Calculated properties

Q: What does DFT (PBEsol) give for orthorhombic Fe3Co3Pt2 (Fmmm) ((010) in-plane biaxial strain of -2.25%)?
A: The average DOS within approximately ±0.2 eV of the Fermi level is 1.025 states/eV per atom, the spin polarisation in the vicinity of the Fermi level is -40.16 %, the maximum atom-resolved spin moment is 2.695 Bohr magnetons and the average of the two in-plane principal stresses (tension taken as positive) is -7.143 GPa.

Q: What does PBE0 give for tetragonal Ba2InO3F (P4/nmm)?
A: The calculated band gap is 4.31 eV.
When it is measured, the band gap is 4.28 eV (powder, diffuse reflectance).

Task: estimate the HSE06 hybrid DFT result for tetragonal bismuth titanate (at 2.5 GPa).
Answer: extinction coefficient κ (λ = 589 nm) 0.000

Task: estimate the r2SCAN meta-GGA result for orthorhombic Nb2MoO8 (Cmm2) (at 5 GPa).
Answer: m_e* 1.46 mₑ